Q: What does r²SCAN+U give for NaMgVO₄ (Pnma) (remark: without LO-TO splitting)?
A: The highest phonon wavenumber at q = 0 (without LO–TO splitting) is 953 cm^-1.

Task: estimate the r²SCANh result for defect chalcopyrite CdGa₂Te₄ (I4̄) (remark: without LO-TO splitting).
Answer: highest phonon wavenumber at q = 0 (without LO–TO splitting) 215 cm^-1
As measured, it has a highest zone-centre phonon of 234 cm⁻¹ (Raman scattering).

Q: What does r²SCAN give for scheelite-type CaMoO4 (I41/a) (remark: without LO-TO splitting)?
A: The highest phonon wavenumber at q = 0 (without LO–TO splitting) is 895 cm^-1.
In the lab, CaMoO4 (I41/a) shows a highest zone-centre phonon of 877 cm⁻¹ (Raman spectroscopy).

Task: estimate the r²SCAN+rVV10 result for Cd₅OS₄ (I4̄) (remark: without LO-TO splitting).
Answer: highest phonon wavenumber at q = 0 (without LO–TO splitting) 410 cm^-1

Q: What does r²SCANh give for SrGa₂B₂O₇ (Cmcm) (remark: without LO-TO splitting)?
A: The highest phonon wavenumber at q = 0 (without LO–TO splitting) is 1416 cm^-1.

Task: estimate the HSE result for Bi2Ga4O9 (Pbam) (remark: without LO-TO splitting).
Answer: highest phonon wavenumber at q = 0 (without LO–TO splitting) 877 cm^-1
Measurements on it find a highest zone-centre phonon of 851 cm⁻¹ (powder, FTIR absorption peak).

Q: What does HSEsol give for BiGa₂S₄ (P4/nnc) (remark: without LO-TO splitting)?
A: The highest phonon wavenumber at q = 0 (without LO–TO splitting) is 411 cm^-1.

Task: estimate the HSE result for SrZnO2 (Pmc21) (remark: without LO-TO splitting).
Answer: highest phonon wavenumber at q = 0 (without LO–TO splitting) 605 cm^-1

Task: estimate the HSEsol result for Cu2AlBS4 (I-4) (remark: without LO-TO splitting).
Answer: highest phonon wavenumber at q = 0 (without LO–TO splitting) 653 cm^-1

Task: estimate the HSEsol result for Ag3Se4Cl (R3m) (remark: without LO-TO splitting).
Answer: highest phonon wavenumber at q = 0 (without LO–TO splitting) 271 cm^-1

Q: What does HSEsol give for ordered Cd₀.₅Zn₀.₅Te₀.₇₅Se₀.₂₅ (C2) (remark: without LO-TO splitting)?
A: The highest phonon wavenumber at q = 0 (without LO–TO splitting) is 205 cm^-1.

Task: estimate the r²SCAN+rVV10 result for ordered Bi₂Te₂.₅S₀.₅ (Cm) (remark: without LO-TO splitting).
Answer: highest phonon wavenumber at q = 0 (without LO–TO splitting) 208 cm^-1

Task: estimate the r²SCANh result for ZnTiN2 (Pna21) (remark: without LO-TO splitting).
Answer: highest phonon wavenumber at q = 0 (without LO–TO splitting) 788 cm^-1

Task: estimate the PBE0 result for CsAuF4 (Immm) (remark: without LO-TO splitting).
Answer: highest phonon wavenumber at q = 0 (without LO–TO splitting) 599 cm^-1

Task: estimate the HSE result for K₂MoO₄ (C2/m) (remark: without LO-TO splitting).
Answer: highest phonon wavenumber at q = 0 (without LO–TO splitting) 937 cm^-1

Q: What does r²SCAN+U give for brannerite-type ZnV₂O₆ (C2/m) (remark: without LO-TO splitting)?
A: The highest phonon wavenumber at q = 0 (without LO–TO splitting) is 947 cm^-1.
As measured, it has a highest zone-centre phonon of 914 cm⁻¹ (powder, Raman).

Task: estimate the r²SCAN result for X2-Sc₂SiO₅ (remark: without LO-TO splitting).
Answer: highest phonon wavenumber at q = 0 (without LO–TO splitting) 1015 cm^-1

Task: estimate the B3LYP result for Zn₂HfO₄ (C2/m) (remark: without LO-TO splitting).
Answer: highest phonon wavenumber at q = 0 (without LO–TO splitting) 726 cm^-1

Q: What does r²SCAN give for petedunnite (CaZnSi₂O₆) (remark: without LO-TO splitting)?
A: The highest phonon wavenumber at q = 0 (without LO–TO splitting) is 1050 cm^-1.

Task: estimate the r²SCANh result for Na₃B₃As₂O₉ (P2₁/c) (remark: without LO-TO splitting).
Answer: highest phonon wavenumber at q = 0 (without LO–TO splitting) 1556 cm^-1

Task: estimate the r²SCANh result for KNbS₅ (P2₁/c) (remark: without LO-TO splitting).
Answer: highest phonon wavenumber at q = 0 (without LO–TO splitting) 537 cm^-1

Q: What does HSEsol give for ordered Mg₀.₈Zn₀.₂Se (Cmc2₁) (remark: without LO-TO splitting)?
A: The highest phonon wavenumber at q = 0 (without LO–TO splitting) is 343 cm^-1.

Q: What does HSE give for LiLa2NbO6 (P21/c) (remark: without LO-TO splitting)?
A: The highest phonon wavenumber at q = 0 (without LO–TO splitting) is 732 cm^-1.

Q: What does HSEsol give for antifluorite Rb₂Te (remark: without LO-TO splitting)?
A: The highest phonon wavenumber at q = 0 (without LO–TO splitting) is 85 cm^-1.

Task: estimate the r²SCAN result for Sc₂TiO₅ (Cmc2₁) (remark: without LO-TO splitting).
Answer: highest phonon wavenumber at q = 0 (without LO–TO splitting) 745 cm^-1

Task: estimate the r²SCAN result for Gd₃AlS₆ (Cmc2₁) (remark: without LO-TO splitting).
Answer: highest phonon wavenumber at q = 0 (without LO–TO splitting) 459 cm^-1

Q: What does r²SCANh give for BaTe₃ (P4̄2₁m) (remark: without LO-TO splitting)?
A: The highest phonon wavenumber at q = 0 (without LO–TO splitting) is 176 cm^-1.

Q: What does r²SCAN+rVV10 give for Bi2TiO5 (Cmc21) (remark: without LO-TO splitting)?
A: The highest phonon wavenumber at q = 0 (without LO–TO splitting) is 851 cm^-1.

Task: estimate the HSEsol result for CsMg₄P₃ (P4/mmm) (remark: without LO-TO splitting).
Answer: highest phonon wavenumber at q = 0 (without LO–TO splitting) 368 cm^-1

Q: What does r²SCAN+rVV10 give for CsLaZnTe₃ (Cmcm) (remark: without LO-TO splitting)?
A: The highest phonon wavenumber at q = 0 (without LO–TO splitting) is 185 cm^-1.

Task: estimate the r²SCANh result for Ba₃Zr₂O₇ (I4/mmm) (remark: without LO-TO splitting).
Answer: highest phonon wavenumber at q = 0 (without LO–TO splitting) 669 cm^-1

Task: estimate the r²SCANh result for Mg4TiN4 (P-1) (remark: without LO-TO splitting).
Answer: highest phonon wavenumber at q = 0 (without LO–TO splitting) 804 cm^-1